{"compound": "Cs2NaCo(CN)6", "space_group": "Fm-3m", "method": "r2SCAN+rVV10", "volume [Å³ per atom]": 19.6}
{"compound": "CuCdFe4O8", "space_group": "Cm", "method": "r2SCAN+U", "volume [Å³ per atom]": 11.3}
{"compound": "MnClF2", "space_group": "#127", "method": "r2SCAN+U", "volume [Å³ per atom]": 17.2}
{"compound": "CuAlCl4", "space_group": "#112", "method": "r2SCAN+rVV10", "volume [Å³ per atom]": 23.4, "expt.": "CuAlCl4 (Pna21): volume 25.06 Å³/atom (293 K, diffraction)"}
{"compound": "CaSnAs2", "space_group": "#122", "method": "GGA-PBE", "volume [Å³ per atom]": 31.0}
{"compound": "RhCuSi", "space_group": "#62", "method": "r²SCAN", "volume [Å³ per atom]": 12.4}
{"compound": "Mg4CdPbBi2", "space_group": "R3m", "method": "r²SCAN", "volume [Å³ per atom]": 27.8}
{"compound": "CuMn2SbO6", "space_group": "#146", "method": "r²SCAN", "volume [Å³ per atom]": 11.1}
{"compound": "SrLaFe2O6", "space_group": "#150", "method": "r2SCAN+U", "volume [Å³ per atom]": 11.8}
{"compound": "Ca2PF", "space_group": "#59", "method": "r²SCAN", "volume [Å³ per atom]": 21.2}
{"compound": "RbFeO(SO4)", "space_group": "#33", "method": "r²SCAN", "volume [Å³ per atom]": 14.4}
{"compound": "BaLaAlO4", "space_group": "I4mm", "method": "r²SCAN", "volume [Å³ per atom]": 13.6}
{"compound": "RbRhHg4", "space_group": "P4/mmm", "method": "r²SCAN", "volume [Å³ per atom]": 29.9}
{"compound": "K2CoO3", "space_group": "Cmce", "method": "r2SCAN+U", "volume [Å³ per atom]": 16.9}
{"compound": "Li4RuOsO7", "space_group": "#1", "method": "r²SCAN", "volume [Å³ per atom]": 10.0}
{"compound": "PbCuF4", "space_group": "#148", "method": "GGA-PBE", "volume [Å³ per atom]": 17.5}
{"compound": "CuIn2Br3", "space_group": "#63", "method": "r2SCAN+rVV10", "volume [Å³ per atom]": 29.0}
{"compound": "NbIrGe", "space_group": "#62", "method": "r²SCAN", "volume [Å³ per atom]": 15.6, "expt.": "volume 15.52 Å³/atom (diffraction)"}
{"compound": "LiTlMgTe2", "space_group": "#119", "method": "HSEsol", "volume [Å³ per atom]": 28.8}
{"compound": "Rb2LiAlF6", "space_group": "#164", "method": "r2SCAN0", "volume [Å³ per atom]": 13.1}
{"compound": "LiCoGaH5", "space_group": "P4/nmm", "method": "GGA-PBE", "volume [Å³ per atom]": 7.3}
{"compound": "Ba3InN", "space_group": "#12", "method": "r2SCAN+rVV10", "volume [Å³ per atom]": 35.2}
{"compound": "ordered Mg0.5Cd0.5In", "space_group": "#12", "method": "r²SCAN", "volume [Å³ per atom]": 23.3}
{"compound": "PtScF6", "space_group": "#2", "method": "r²SCAN", "volume [Å³ per atom]": 13.8}
{"compound": "MnCuZn", "space_group": "#107", "method": "r²SCAN", "volume [Å³ per atom]": 13.3}
{"compound": "La3HfAs5", "space_group": "#193", "method": "r²SCAN", "volume [Å³ per atom]": 24.1}
{"compound": "Zr2SiC", "space_group": "#194", "method": "r²SCAN", "volume [Å³ per atom]": 16.2}
{"compound": "La2AuTl", "space_group": "#123", "method": "r²SCAN", "volume [Å³ per atom]": 29.1}
{"compound": "NaGeH3", "space_group": "#160", "method": "r²SCAN", "volume [Å³ per atom]": 17.0}
{"compound": "ScHf3Te2", "space_group": "C2/m", "method": "r2SCAN+rVV10", "volume [Å³ per atom]": 24.5}
{"compound": "(C2Cl6)(Cl2)2(NH3)2", "space_group": "#164", "method": "r2SCAN+D4", "volume [Å³ per atom]": 22.1}
{"compound": "BaHg2O2Cl2", "space_group": "#65", "method": "HSE06", "volume [Å³ per atom]": 23.8}